r²SCAN run on Cs2MoOBr5 (No. 107) finished: unit-cell edge length a = 7.618 Å, c = 10.77 Å, mass density = 4.129 g cm⁻³, ⟨d_NN⟩ = 2.667 Å
r2SCAN+D3(BJ) run on Sb2S7 (No. 2) finished: unit-cell edge length a = 6.637 Å, b-axis length = 6.659 Å, c = 10.87 Å, mass density = 3.281 g cm⁻³, ⟨d_NN⟩ = 2.253 Å, shortest Sb nearest-neighbour distance = 2.358 Å
r²SCAN run on ordered RhIn0.25Al0.75 (No. 123), (001) in-plane biaxial strain of -3% finished: unit-cell edge length a = 4.140 Å, c = 6.474 Å, mass density = 9.091 g cm⁻³, ⟨d_NN⟩ = 2.597 Å, shortest Al nearest-neighbour distance = 2.565 Å, longest center-to-vertex distance in the Al coordination polyhedron = 3.237 Å
r²SCAN run on Hf6Co4Cu5Au (No. 38), at a pressure of 4 GPa finished: unit-cell edge length a = 6.302 Å, b-axis length = 11.57 Å, c = 6.629 Å, mass density = 12.52 g cm⁻³, ⟨d_NN⟩ = 2.541 Å, shortest Cu nearest-neighbour distance = 2.549 Å
r²SCAN run on Cr2Ta2C3 (C2/m) finished: unit-cell edge length a = 10.33 Å, b-axis length = 3.018 Å, c = 5.148 Å, mass density = 11.01 g cm⁻³, ⟨d_NN⟩ = 2.022 Å, angle β between the conventional lattice vectors a and c = 109.4 °
GGA-PBEsol run on Np3Te4 (No. 220) finished: unit-cell edge length a = 9.133 Å, mass density = 10.65 g cm⁻³, ⟨d_NN⟩ = 3.096 Å [lab value: a = 9.4 Å (Th3P4 type)]
r²SCAN run on In3Al2P2N2As (No. 6) finished: unit-cell edge length a = 6.582 Å, b-axis length = 3.815 Å, c = 15.66 Å, mass density = 4.801 g cm⁻³, ⟨d_NN⟩ = 2.193 Å, angle β between the conventional lattice vectors a and c = 97.58 °
r²SCAN run on Mg3Y4Co2 (No. 10), +1.5% [100] uniaxial strain finished: unit-cell edge length a = 7.642 Å, b-axis length = 3.677 Å, c = 8.211 Å, mass density = 4.198 g cm⁻³, ⟨d_NN⟩ = 2.769 Å, shortest Y nearest-neighbour distance = 2.674 Å
HSE run on ordered Al0.625Ga0.375N (No. 21), -0.75% [100] uniaxial strain finished: unit-cell edge length a = 5.757 Å, b-axis length = 8.249 Å, c = 5.797 Å, mass density = 5.503 g cm⁻³, ⟨d_NN⟩ = 2.025 Å, shortest Ga nearest-neighbour distance = 2.038 Å
HSE run on orthorhombic CaTiO3 (Pnma) finished: unit-cell edge length a = 5.435 Å, b-axis length = 7.610 Å, c = 5.354 Å, mass density = 4.077 g cm⁻³, ⟨d_NN⟩ = 2.027 Å [lab value: a = 5.439, b = 7.642, c = 5.382 Å (powder XRD, on the paper's own axes), density 4.05 g/cm³ (perovskite, synthetic)]
r²SCAN run on orthorhombic MoB, +0.8% [010] uniaxial strain finished: unit-cell edge length a = 3.139 Å, b-axis length = 8.564 Å, c = 3.076 Å, mass density = 8.576 g cm⁻³, ⟨d_NN⟩ = 2.080 Å, shortest B nearest-neighbour distance = 1.845 Å [lab value: MoB (Cmcm): a = 3.142, b = 8.496, c = 3.072 Å (on the paper's own axes); unstrained MoB (β, orthorhombic, Cmcm): density 8.5 g/cm³]
GGA-PBEsol run on ordered PbZnS0.5Se1.5 (No. 8) finished: unit-cell edge length a = 13.63 Å, b-axis length = 3.827 Å, c = 7.106 Å, mass density = 7.329 g cm⁻³, ⟨d_NN⟩ = 2.606 Å, angle β between the conventional lattice vectors a and c = 95.75 °
r²SCAN run on Pd6SbTe2 (I4mm) finished: unit-cell edge length a = 4.125 Å, c = 20.30 Å, mass density = 9.768 g cm⁻³, ⟨d_NN⟩ = 2.700 Å, shortest Pd nearest-neighbour distance = 2.614 Å, longest center-to-vertex distance in the Pd coordination polyhedron = 2.929 Å
GGA-PBEsol run on Fe2CoB2 (Immm) finished: unit-cell edge length a = 3.009 Å, b-axis length = 4.339 Å, c = 6.394 Å, mass density = 7.646 g cm⁻³, ⟨d_NN⟩ = 1.958 Å, shortest Fe nearest-neighbour distance = 2.148 Å
r2SCAN+D3(BJ) run on TiMoSe2Te2 (No. 12) finished: unit-cell edge length a = 27.40 Å, b-axis length = 3.484 Å, c = 6.122 Å, mass density = 6.494 g cm⁻³, ⟨d_NN⟩ = 2.597 Å, angle β between the conventional lattice vectors a and c = 102.9 °
r²SCAN run on Y4In2O (No. 11), (001) in-plane biaxial strain of +1% finished: unit-cell edge length a = 6.427 Å, b-axis length = 6.926 Å, c = 9.047 Å, mass density = 5.331 g cm⁻³, ⟨d_NN⟩ = 2.476 Å, shortest Y nearest-neighbour distance = 2.201 Å